DFT results

crystal & symmetry & system & functional & remark & result & experimental value \\
\hline
copper mercury aluminum sulfide CuHg₂AlS₄ & I4̄, tetragonal & - & DD-r2SCANH with spin-orbit coupling & - & excess of the least direct gap over the band gap by DD-r2SCANH 0.00 eV & - \\
TaCu₂ intermetallic & P6₃/mmc, hexagonal & - & r2SCAN & - & formation energy 0.1 eV per atom & - \\
ordered Mg₀.₈Cd₀.₂Se & P3m1, trigonal & Bi at the Se position & the study of a defect (r2SCAN+rVV10, against HSE06's band edges) & - & defect's formation energy in mid-gap, under the growth that favours it 1.75 eV & - \\
CdIn₄Sb₄Se & R3m, rhombohedral & interstitial Ni atom & the study of a defect (r2SCAN+rVV10, against HSE06's band edges) & - & defect's formation energy in mid-gap, under the growth that favours it 1.63 eV; interstitial's formation energy in mid-gap, from its element 1.31 eV & - \\
(0 2 1) Bi₃₁CrO₃₂Se₁₆ surface & Cmm2, orthorhombic & - & r2SCAN & perhaps lowered by a distortion & surface energy 0.5 J/m² & - \\
ZrSe2S & P21/m & (001) surface & the study of adsorption in HSE06 (starting from r2SCAN+rVV10's structures) & - & adsorption energy of H by HSE06 0.82 eV & - \\
Sr₂SiTe₂Se₂ & P2₁/m, monoclinic & - & HSE06 & - & calculated least direct gap 1.98 eV & - \\
magnesium cadmium sulfide MgCd₂S₃ & Cmc2₁, orthorhombic & - & r2SCAN+rVV10 & - & flatness of the equilibrium shape 1.01; mean surface energy of the equilibrium shape 0.671 J/m²; formation energy of a 5 nm particle -0.941 eV per atom & - \\
Ni3AlO6 & P21/m & - & r2SCAN & - & shear modulus 79 GPa; Young's modulus 199 GPa & - \\
TaNb4C4 & I4/m & interstitial F & r2SCAN & with one C atom pushed out of its site, with the framework broken & binding energy of one added F atom 2.27 eV & - \\
Hg3BeS4 & I-42m & - & HSE06 & - & calculated least direct gap 1.38 eV; calculated band gap with spin-orbit coupling 1.37 eV & - \\
Ti₇MoO₈(SO₄)₈ & P1, triclinic & - & HSE06 & - & calculated band gap 1.6 eV & - \\
Co6Ga19 & C2/m & - & r2SCAN & - & magnetic moment 0.0 μB per atom & - \\
In₅Sn intermetallic & Cmmm, orthorhombic & - & r2SCAN & - & magnetic moment 0.0 μB per atom & - \\
lanthanum bismuth oxide LaBiO₃ & R3c, rhombohedral & (112̄0) surface plane & r2SCAN & - & ionization energy 4.5 eV & - \\
SrAu₃In₃ intermetallic & Pmmn, orthorhombic & - & r2SCAN & - & magnetic moment 0.0 μB per atom & - \\
BaInBi intermetallic & P3m1, trigonal & (112̄0) surface plane & r2SCAN & - & adsorption energy of whole H2O in r2SCAN -0.67 eV & - \\
SnGeO4 & Cmmm & - & rev-vdW-DF2 & - & volume 11 Å³ per atom & - \\
(101̄4) Sc₂SbTe surface & R3̄m, rhombohedral & - & r2SCAN & on (10−14), N next to Sc, H to Sb and Sc & barrier to splitting gaseous NH3 in r2SCAN 0.57 eV; barrier to splitting adsorbed NH3 in r2SCAN 1.65 eV; transition-state energy for splitting NH3 in r2SCAN 0.574 eV & - \\
titanium molybdenum carbide Ti₃MoC₃ & Cmcm, orthorhombic & - & PBEsol & - & density 5.94 g/cm³; energy above competing phases 57 meV/atom; states at Fermi level 0.35 per eV per atom & - \\
CuC₂H₄SI & P4/n, tetragonal & - & HSE06 & - & calculated band gap 2.6 eV & - \\
LiPd₂Ag₃ intermetallic & Cmmm, orthorhombic & - & r2SCAN & - & calculated band gap 0.0 eV & - \\
SrCa₂Ag intermetallic & Cmcm, orthorhombic & compare: elements & RPBE & - & band gap in RPBE 0.00 eV & - \\
Mn₂FeAl₃ intermetallic & C2/m, monoclinic & spin polarization neglected & r2SCAN & - & density 5.65 g/cm³; cohesive energy 3.61 eV/atom; states at Fermi level 0.609 per eV per atom & - \\
Sr₃Sn₅ intermetallic & Cmcm, orthorhombic & - & BEEF-vdW & - & magnetic moment 0.0 μB per atom & - \\
InAsSe & Pnma, orthorhombic & - & the single-layer tool (HSE06, on r2SCAN+rVV10's structure) & - & band gap of a free layer in HSE06 1.86 eV & - \\
dysprosium scandium niobium oxide Dy₂ScNbO₇ & Imma, orthorhombic & - & r2SCAN & - & formation energy -3.6 eV per atom & - \\
Sr3Cu2Sc2O5S2 & I4/mmm & - & HSE06 & - & formation energy -2.6 eV per atom & - \\
titanium indium oxide Ti₃InO & Pm3̄m, cubic & (1 0 0) surface plane, slab: large & r2SCAN & - & adsorption energy of H by r2SCAN -0.888 eV & - \\
Mg₆GeO₈ & Fm3̄m, cubic & - & r2SCAN & - & magnetic moment 0.0 μB per atom & - \\
SnBr₂F₂ & C2/c, monoclinic & - & r2SCAN+rVV10 & - & magnetic moment 0.0 μB per atom & - \\
chalcopyrite AgInTe₂ & - & spin polarization neglected & r2SCAN+rVV10 & - & volume 34 Å³ per atom & AgInTe2 (I-42d): volume 33.02 Å³/atom (diffraction) \\